Simulation summary

[SevenNet-0 (machine-learned potential)] MnGaSi (I4/mmm), +2% biaxial strain in the (001) plane (remark: without LO-TO splitting): highest-frequency Γ mode without LO–TO splitting = 333 1/cm
[r2SCAN meta-GGA] Cs2KCuF6 (Fm-3m), -2.4% biaxial strain in the (111) plane: lowest optical-branch frequency at the BZ center (negative for an imaginary mode) = 66.45 1/cm
[MS2] Ca2SrBaAs2O (#107): heat of formation = -1.83 eV atom⁻¹
[PBE0] Sn2PbZnP3Sb (#1): calculated electronic band gap = 1.09 eV
[r2SCAN+D3(BJ)] xenon dichloride (XeCl2) (#139) (remark: doubtful: two programs disagree under rVV10): calculated minimum vertical band gap = 3.139 eV
[GGA-PBEsol] Al4PAs3 (P-4m2): elastic stiffness c13 = 57.33 GPa, elastic stiffness c33 = 112.1 GPa, elastic stiffness c44 = 53.04 GPa, ν_VRH = 0.271, Vickers hardness H_V from an empirical formula = 6.176 GPa, speed of sound (longitudinal, polycrystalline) = 6.202 km/s
[HSEsol] AgLiS (#216): conduction-band effective mass = 0.20 m_e
[WC] GaCoRuZr (#216): DOS within ~0.2 eV of E_F = 0.148 states/eV per atom
[GGA-PBEsol] AlScTe3 (#11): bulk modulus K = 24 GPa
[PET-MAD-S 1.6+D3(BJ) (machine-learned potential)] ordered Mg0.75Zn0.25O (#166), +1.6% [1-100] uniaxial strain: E_strained − E_unstrained = 2.287 meV per atom, uniaxial stress (tension positive) = 4.749 GPa
[GGA-PBEsol] Ba3OSe2 (#164): bulk modulus K = 47 GPa
[r2SCAN meta-GGA] Hg5S3Te2 (I-4m2): calculated electronic band gap = 0.00 eV
[DFT-LDA] PtV (#123), (100) biaxial strain, ε = +4.5%: cell volume per atom = 14.5 Å^3/atom [lab value: unstrained PtV (P4/mmm): volume 14.08 Å³/atom (diffraction)]
[GGA-PBEsol] BaCdOPo (P63mc), +2.25% biaxial strain in the (10-10) plane: E_strained − E_unstrained = 4.943 meV per atom, average in-plane stress (tensile positive) = 1.197 GPa
[evGW0@r2SCAN] wurtzite zinc telluride (#186), (0001) biaxial strain, ε = -1.2%: calculated electronic band gap = 2.62 eV [lab value: ZnTe (P63mc): band gap 2.3 eV (nanostructure, micro-photoluminescence of single nanowires at room temperature)]
[OFR2] Al2In5Sb3As4 (#160) (remark: doubtful: it includes the strain energy of another functional's geometry): heat of formation = -0.25 eV atom⁻¹
[PET-OMAD-S (machine-learned potential)] TiMo5Al2C4 (P3m1) (remark: without LO-TO splitting): highest-frequency Γ mode without LO–TO splitting = 684 1/cm
[PET-OMat-S (machine-learned potential)] Mn2Y2CSi2 (#12), 1.5 GPa: cell volume per atom = 15.6 Å^3/atom
[EAM (force field)] AgCu (#227) (remark: without LO-TO splitting): highest-frequency Γ mode without LO–TO splitting = 232 1/cm
[r2SCAN+rVV10] MgSbO2F (#11), +2% [001] uniaxial strain: lowest optical-branch frequency at the BZ center (negative for an imaginary mode) = 93.03 1/cm
[SevenNet-0 (machine-learned potential)] TiCdBaSe4 (#125): lowest optical-branch frequency at the BZ center (negative for an imaginary mode) = 28.12 1/cm
[HISS] Al3TaNi2 (#65): cell volume per atom = 13.5 Å^3/atom
[HSE06 hybrid DFT] Ag2Hf2ScY (#2): heat of formation = -0.11 eV atom⁻¹
[r2SCAN meta-GGA] lanthanum hafnate (La2Hf2O7) (#12): mean Hf-site bond distance (CN = 4) = 1.982 angstrom